Calculated properties

[PBE] TiIrNiAl (P4mm): V/N = 14 Å³ per atom
[PBEsol] InAl2As2Sb (I-4m2): electron effective mass m* = 0.07 m0
[MACE-MPA-0 (machine-learned potential)] TiAlRu2 (P4/mmm): heat of formation = -0.8 eV/atom
[PBEsol] dipotassium telluride (K2Te) (Fm-3m): a-axis length = 8.068 Å, ρ = 2.603 g/cm³, mean distance to the closest neighbouring atom = 3.494 Å; vs expt.: a = 8.152 Å (antifluorite), density 2.51 g/cm³ (fluorite, X-ray)
[PBEsol] YAlN2 (P3m1), at 3 GPa: V/N = 14 Å³ per atom
[PBEsol] BeZnSeTe (P3m1), -0.75% biaxial strain in the (0001) plane: ε_⊥ (normal to the (0001) plane) = 0.336 %
[PBEsol] TaGeC2 (R3m): single-crystal elastic constant C13 = 87.78 GPa, single-crystal elastic constant C33 = 358.4 GPa, single-crystal elastic constant C44 = 47.87 GPa, directionally averaged bare plasma frequency = 4.133 eV, unscreened plasma energy in the basal plane = 3.899 eV, c-axis unscreened plasma energy = 4.566 eV
[PBEsol] elemental barium-I, 6 GPa: V/N = 39 Å³ per atom; vs expt.: Ba (Im-3m) at ambient pressure: volume 62.50 Å³/atom (5 K, diffraction)
[LDA] AgCuI2 (I4/mcm): V/N = 24 Å³ per atom
[WC] hexagonal lanthanum(III) oxide (P-3m1) (remark: doubtful): electron effective mass m* = 1.31 m0
[MACE-MPA-0 (machine-learned potential)] NaNGeO (R3m) (remark: without LO-TO splitting): ω_max(Γ) = 879 1/cm
[r²SCAN] PtCu3 (Pmmm): electronic density of states near the Fermi level (within about 0.2 eV) = 0.332 states/eV per atom, average Fermi velocity = 7.141 10⁵ m/s, directionally averaged bare plasma frequency = 6.508 eV, direction-averaged ρλ = 9.585 10⁻¹⁶ Ω m²
[vdW-DF-cx] ScInN2 (R-3m): electron effective mass m* = 0.40 m0
[HSE06@PBE] common salt (NaCl), 2 GPa: calculated E_g = 6.8 eV; vs expt.: NaCl (NaCl structure, Fm-3m) at ambient pressure: band gap 8.5 eV (approximate value)
[PBEsol] CrB-type calcium monosilicide: ρ(300 K) = 32 micro-ohm cm; vs expt.: resistivity 282 μΩ cm (polycrystal, 273 K)
[PBEsol] Ca2PI (R-3m), 2 GPa: wavenumber of the lowest-lying optical phonon at the Brillouin zone centre (negative if imaginary) = 83.88 1/cm, direction-averaged lattice contribution to the thermal conductivity at 300 K = 3.462 W/m-K, κ_ph(300 K) perpendicular to the c axis = 3.871 W/m-K, c-axis component of the lattice thermal conductivity tensor at 300 K = 2.644 W/m-K, isotopically pure lattice thermal conductivity κ_pure at 300 K, averaged over x, y and z = 3.475 W/m-K